DFT results

Formula, Space group, System, Method, Remark, Result, measured
SnHfO4, No. 65, uniaxial strain ε = +2.4% along [100], GW (G₀W₀@PBEsol), -, computed minimum direct band gap 3.792 eV, -
ordered In0.625Ga0.375Te, No. 5, "biaxial ε∥ = +1.6%, (100) plane", PET-OMAD-S (machine-learned potential), -, total energy per atom referenced to zero strain 2.592 meV/atom; average in-plane stress (tensile positive) 0.837 GPa, -
CdHg3S3Se, Amm2, -, DFT (PBE), -, volume 27.6 Å³/atom, -
SnHfZn2O6, No. 146, -, PBE0@PBE, -, computed minimum direct band gap 5.330 eV, -
ZnPdFe2, No. 123, -, r2SCAN meta-GGA, not the ground state, largest local spin magnetic moment μ_spin 3.067 μ_B, -
Sc2GaIn3N6, Cm, -, DFT (PBEsol), -, volume 11.7 Å³/atom, -
YScAl2O6, P-3m1, "+2.4% biaxial strain in the (10-10) plane, other dimensions held", r2SCAN meta-GGA, -, total energy per atom referenced to zero strain 16.71 meV/atom; average in-plane stress (tensile positive) 10.01 GPa, -
Ge6Si5C, No. 156, -, DFT-LDA, -, electronic density of states near the Fermi level (within about 0.4 eV) 0.105 states/eV per atom, -
FeGeSi, No. 65, -3% biaxial (001) strain at constant perpendicular cell length, DFT (PBEsol), -, mean NN distance 2.381 Å; smallest first-neighbour distance of iron 2.326 Å; distance from Fe to its farthest first-shell neighbor 2.493 Å, -
Ni2Co3Si10, No. 166, -4.5% biaxial (11-20) strain at constant perpendicular cell length, DFT (PBEsol), -, computed bandgap energy 0.00 eV, -
SnHfS2Se2, P-3m1, -, DFT (PBE), doubtful: it includes the strain energy of another functional's geometry, enthalpy of formation -0.84 eV/atom, -
Ge5Si, P3m1, -2% biaxial strain in the (0001) plane, PET-MAD-S 1.6 (machine-learned potential), -, lowest optical-branch frequency at the BZ center (negative for an imaginary mode) 58.92 cm^-1, -
VTiZrN3, No. 156, uniaxial strain ε = +1.6% along [1-100], r2SCAN meta-GGA, -, computed bandgap energy 0.00 eV, -
SnCdCu2O4, No. 12, -, MACE-MPA-0+D3(BJ) (machine-learned potential), -, volume 14.3 Å³/atom, -
NbO, No. 221, "biaxial ε∥ = +2%, (001) plane", DFT (PBEsol), -, electronic density of states near the Fermi level (within about 0.2 eV) 0.394 states/eV per atom; total energy per atom referenced to zero strain 18.16 meV/atom; average in-plane stress (tensile positive) 11.33 GPa, -
Al2BiLuO6, No. 225, at p = 6 GPa, MACE-MPA-0 (machine-learned potential), -, volume 10.2 Å³/atom, -
t-Se, -, -, r2SCAN+rVV10, -, volume 26.8 Å³/atom, volume = 26.10 Å³/atom (diffraction)
KSn2Cl5, I4/mcm, at 1 GPa, DFT-LDA, -, volume 23.5 Å³/atom, -
ordered Sc0.25Al0.75N, No. 156, at p = 8 GPa, DFT (PBEsol), -, lowest optical-branch frequency at the BZ center (negative for an imaginary mode) 116.5 cm^-1; mean electronic dielectric constant ε∞ 5.292; mean long-wavelength refractive index 2.300; birefringence (ne − no) -0.009, -
AlIn2As3, No. 119, "biaxial ε∥ = -3.6%, (110) plane", PET-OMat-S (machine-learned potential), -, lowest optical-branch frequency at the BZ center (negative for an imaginary mode) 46.93 cm^-1, -
Cu2AgCo5, No. 6, -, DFT (PBE), -, enthalpy of formation 0.24 eV/atom, -
hexagonal CsMgCl3, P63/mmc, -4.5% biaxial strain in the (0001) plane, DFT-LDA, without LO-TO splitting, ω_max(Γ) 431 cm^-1, -
AgLiN2O4, No. 8, -, DFT (PBE), doubtful, hole effective mass mh* harmonically averaged over directions 2.245 m_e, -
VMoSSeTe2, P3m1, -, PBE+D3(BJ), -, net magnetization 0.13 μB/atom, -